First-principles data

WNb3Si3Ge (Pm) / PET-OMat-S (machine-learned potential) / E$_{form}$ -0.22 eV/atom
magnesite (MgCO$_{3}$) (R$\bar{3}$c), (0001)-plane biaxial strain: +1.5% / GGA-PBEsol / electron band mass 1.17 m_e
Ti$_{2}$Pt$_{2}$AlSb (I$\bar{4}$2d) / r²SCAN+rVV10 (remark: doubtful: it includes the strain energy of another functional's geometry) / E$_{form}$ -0.99 eV/atom
Ca2ZnTe3 (P-3m1) / r²SCAN (remark: without LO-TO splitting) / ω$_{max}$(Γ) 229 cm^-1
CaMgFe4O6 (C2/m) / GGA-PBEsol (remark: doubtful: the cell and its end members may not have kept one structure) / mixing enthalpy with respect to Immm MgFe$_{2}$O$_{3}$ and Immm CaFe$_{2}$O$_{3}$ 4.558 meV/atom
Li$_{2}$RuZnC$_{6}$N$_{6}$ (Fm$\bar{3}$m) / MACE-MPA-0 (machine-learned potential) / volume 18.5 A^3/atom
Sn2PtS3Te3 (P3m1) / LDA (VWN) / DOS within ~0.2 eV of E$_{F}$ 0.295 states/eV per atom
tetragonal PbTiO3 (P4mm) / evGW0@r²SCAN / computed band gap E$_{g}$ 4.03 eV
AlN (P4$_{2}$/mnm), +3% [110] uniaxial strain / HSE06+BSE / index of refraction n at a wavelength of 589 nm accounting for electron-hole attraction 2.187 [measured: unstrained AlN (P63mc): refractive index = 2.2]
Na$_{2}$InAlSe$_{3}$S (P1) / GGA-PBEsol / E$_{form}$ -0.93 eV/atom
K$_{3}$RbSeTe (R3m) / HSE06 / computed band gap E$_{g}$ 2.78 eV
ordered In$_{0.8}$Ga$_{0.2}$As (Imm2), -2% [100] uniaxial strain / PET-OMAD-S (machine-learned potential) (remark: without LO-TO splitting) / ω$_{max}$(Γ) 241 cm^-1 [measured: unstrained In0.8Ga0.2As (alloy, F-43m): highest zone-centre phonon = 250 cm⁻¹ (far-infrared reflectivity)]
In4AlAs3Sb2 (R3m), +0.75% biaxial strain in the (0001) plane / r²SCAN (remark: without LO-TO splitting) / ω$_{max}$(Γ) 316 cm^-1
ZrCrN (P4/nmm) / GGA-PBEsol (remark: without LO-TO splitting) / ω$_{max}$(Γ) 544 cm^-1
ZrTi$_{2}$Pt$_{3}$Si$_{3}$ (P3m1) / r²SCAN (remark: without LO-TO splitting) / ω$_{max}$(Γ) 335 cm^-1
alpha-As$_{2}$Te$_{3}$ (C2/m), (001)-plane biaxial strain: +1% / SCAN+rVV10 / computed band gap E$_{g}$ 0.44 eV [measured: unstrained As2Te3 (C2/m): band gap = 1.0 eV (298 K)]
Zr$_{2}$PdAu (P4/mmm) / GGA-PBEsol / length of lattice vector a 4.276 angstrom / lattice constant c 3.998 angstrom / density ρ 11.04 g/cm^3 / nearest-neighbor distance averaged over all atoms 2.927 angstrom
Cs$_{2}$Na$_{2}$ZrS$_{3}$Se (P1) / PET-OMat-S (machine-learned potential) / volume 39.0 A^3/atom
CsLaO$_{2}$ (P6$_{3}$/mmc) / GGA-PBEsol / wavenumber of the lowest-lying optical phonon at the Brillouin zone centre (negative if imaginary) 32.95 cm^-1
SrMnSn (P4/nmm) / HSE06 / computed band gap E$_{g}$ 0.17 eV
Ag$_{2}$CdGeTe$_{4}$ (I$\bar{4}$2m) / HSE06 / volume 32.4 A^3/atom
ZrCuSiAs-type CeCuOSe, with the lattice vectors of CeCuOTe / GGA-PBEsol (remark: without LO-TO splitting) / ω$_{max}$(Γ) 388 cm^-1
ordered Ge$_{0.125}$Si$_{0.875}$ (P3m1) / r²SCAN / density ρ 2.735 g/cm^3 / nearest-neighbor distance averaged over all atoms 2.362 angstrom / length of lattice vector a 3.850 angstrom / lattice constant c 12.74 angstrom / mean Ge-site bond distance (CN = 4) 2.385 angstrom
PtGe$_{2}$ (Pnnm), (001)-plane biaxial strain: -2% / PET-OMAD-S (machine-learned potential) (remark: without LO-TO splitting) / ω$_{max}$(Γ) 241 cm^-1